First-principles data

Compound, Space group, Functional, Result, experimental value
ruthenium cobalt silicide (RuCo2Si6), P-3m1, MACE-MPA-0 (machine-learned potential), elastic stiffness coefficient c44 46.85 GPa; Poisson's ratio (Voigt–Reuss–Hill average) 0.406; polycrystalline longitudinal elastic wave velocity v_l 6.480 km/s; aggregate shear-wave velocity V_S 2.572 km/s; Debye temperature Θ_D from the average sound velocity 362.7 K, -
barium calcium tin oxide (BaCaSn2O6), P4/mmm, MACE-MPA-0 (machine-learned potential), elastic stiffness coefficient c44 69.54 GPa; Poisson's ratio (Voigt–Reuss–Hill average) 0.262; polycrystalline longitudinal elastic wave velocity v_l 6.417 km/s; aggregate shear-wave velocity V_S 3.642 km/s; Debye temperature Θ_D from the average sound velocity 499.7 K, -
TiNb2CN2, I4mm, PET-OMat-S (machine-learned potential), elastic stiffness coefficient c44 113.8 GPa, -
zirconium tungsten hafnium nitride (ZrWHf2N4), P-3m1, PET-OMat-S (machine-learned potential), elastic stiffness coefficient c44 124.2 GPa; Poisson's ratio (Voigt–Reuss–Hill average) 0.288; polycrystalline longitudinal elastic wave velocity v_l 5.883 km/s; aggregate shear-wave velocity V_S 3.209 km/s; Debye temperature Θ_D from the average sound velocity 468.7 K, -
Nb3CS2, P-3m1, MACE-MPA-0 (machine-learned potential), elastic stiffness coefficient c44 54.80 GPa; Poisson's ratio (Voigt–Reuss–Hill average) 0.321; polycrystalline longitudinal elastic wave velocity v_l 6.147 km/s; aggregate shear-wave velocity V_S 3.158 km/s; Debye temperature Θ_D from the average sound velocity 433.0 K, -
W, Im-3m, DFT (PBEsol), elastic stiffness coefficient c44 152.1 GPa; Poisson's ratio (Voigt–Reuss–Hill average) 0.293; polycrystalline longitudinal elastic wave velocity v_l 5.254 km/s; aggregate shear-wave velocity V_S 2.844 km/s; Debye temperature Θ_D from the average sound velocity 377.3 K, "C44 = 151.4 GPa (single crystal), Poisson's ratio = 0.284 (bcc, 293 K), longitudinal speed of sound = 5320 m/s (bcc), transverse speed of sound = 2.89 km/s (polycrystal, 295 K), Debye temperature = 405 K"
cadmoselite (CdSe), -, r2SCAN+SOC, elastic stiffness coefficient c44 12.91 GPa; Poisson's ratio (Voigt–Reuss–Hill average) 0.368; polycrystalline longitudinal elastic wave velocity v_l 3.598 km/s; aggregate shear-wave velocity V_S 1.645 km/s; Debye temperature Θ_D from the average sound velocity 180.0 K, "C44 = 13.17 GPa (hexagonal), Poisson's ratio = 0.37, longitudinal speed of sound = 3.68 km/s (polycrystal, 295 K, ultrasonic pulse-echo), transverse speed of sound = 1.622 km/s (polycrystal, 295 K, ultrasonic pulse-echo), Debye temperature = 180 K"
AgBiSbI, R3m, MACE-MPA-0+D3(BJ) (machine-learned potential), elastic stiffness coefficient c44 4.34 GPa; Poisson's ratio (Voigt–Reuss–Hill average) 0.393, -
gallium telluride (GaTe), P63mc, MACE-MPA-0+D3(BJ) (machine-learned potential), elastic stiffness coefficient c44 16.11 GPa, -
nickel cadmium germanide (Ni4CdGe), P-6m2, PET-OMat-S (machine-learned potential), elastic stiffness coefficient c44 11.25 GPa; Poisson's ratio (Voigt–Reuss–Hill average) 0.420; polycrystalline longitudinal elastic wave velocity v_l 4.556 km/s; aggregate shear-wave velocity V_S 1.688 km/s; Debye temperature Θ_D from the average sound velocity 243.4 K, -
Nb3CP2, R32, PET-OMat-S (machine-learned potential), elastic stiffness coefficient c44 125.5 GPa, -
tin lead silicide (SnPbSi), P3m1, PET-MAD-S 1.6 (machine-learned potential), elastic stiffness coefficient c44 19.30 GPa; Poisson's ratio (Voigt–Reuss–Hill average) 0.319; polycrystalline longitudinal elastic wave velocity v_l 3.303 km/s; aggregate shear-wave velocity V_S 1.701 km/s; Debye temperature Θ_D from the average sound velocity 179.5 K, -
Mn3Ag2Al5, P4/mmm, MACE-MPA-0 (machine-learned potential), elastic stiffness coefficient c44 40.72 GPa; Poisson's ratio (Voigt–Reuss–Hill average) 0.332; polycrystalline longitudinal elastic wave velocity v_l 5.353 km/s; aggregate shear-wave velocity V_S 2.683 km/s; Debye temperature Θ_D from the average sound velocity 366.8 K, -
Cd5S2Se2Te, I-4m2, Stillinger-Weber (force field), elastic stiffness coefficient c44 35.45 GPa, -
ZrTi2MoN4, P4/mmm, MACE-MPA-0 (machine-learned potential), elastic stiffness coefficient c44 64.19 GPa, -
vanadium aluminum carbide (V3AlC2), P63/mmc, PET-OMat-S (machine-learned potential), elastic stiffness coefficient c44 162.6 GPa; Poisson's ratio (Voigt–Reuss–Hill average) 0.192; polycrystalline longitudinal elastic wave velocity v_l 8.632 km/s; aggregate shear-wave velocity V_S 5.330 km/s; Debye temperature Θ_D from the average sound velocity 785.2 K, -